First-principles data

HSE06@PBE run on Sb4Se3Te3 (C2/m), sheet, 2 layers finished: VBM depth below vacuum = 5.01 eV
TPSS run on antifluorite lithium sulphide(111) slab (Fm-3m, no. 225), 6.6 Å film finished: VBM depth below vacuum = 4.78 eV
DFT-PBE run on Ge3Sn(11-20) slab (R3m, no. 160), 4.2 Å film, hydrogen-capped finished: VBM depth below vacuum = 4.97 eV
DFT-PBE run on LiBeP (P4/nmm), (100) surface, 7.2 Å film finished: VBM depth below vacuum = 4.33 eV
DFT-HSE06 run on indium(III) antimonide-I(110) slab, 4.7 Å film finished: VBM depth below vacuum = 5.19 eV; vs lab value: ionisation energy 4.77 eV (single crystal, (110) face, 300 K, p-type, 5e14 cm-3, photoelectric emission)
r²SCAN+D4 run on Ga2SeTe (R3m, no. 160), 2D sheet, 2 layers (remark: doubtful) finished: VBM depth below vacuum = 5.02 eV
DFT-PBE run on tetragonal zirconium oxide(100) slab, 7.2 Å film finished: VBM depth below vacuum = 5.85 eV
DFT-PBE run on scandium aluminate(11-20) slab (R3c, no. 161), 7.7 Å film finished: VBM depth below vacuum = 6.59 eV
DFT-r2SCAN run on CaF2 (Pmc21), (010) surface, 12.5 Å film finished: VBM depth below vacuum = 8.29 eV; vs lab value: CaF2 (Fm-3m): ionisation energy 11.96 eV (printed as work function, counted from valence band top)
optB88-vdW run on alpha-germanium monoselenide, 2D sheet, 1 layer finished: VBM depth below vacuum = 5.06 eV; vs lab value: GeSe (orthorhombic (GeS-type, Pnma)): ionisation energy 5.47 eV (photoemission)
DFT-PBEsol run on Mg3S4Zn(11-20) slab (P-6m2, no. 187), 10.6 Å film finished: VBM depth below vacuum = 5.62 eV
PBEsol+SOC run on Ge3Pb5Se8, 2D sheet (remark: doubtful) finished: VBM depth below vacuum = 4.31 eV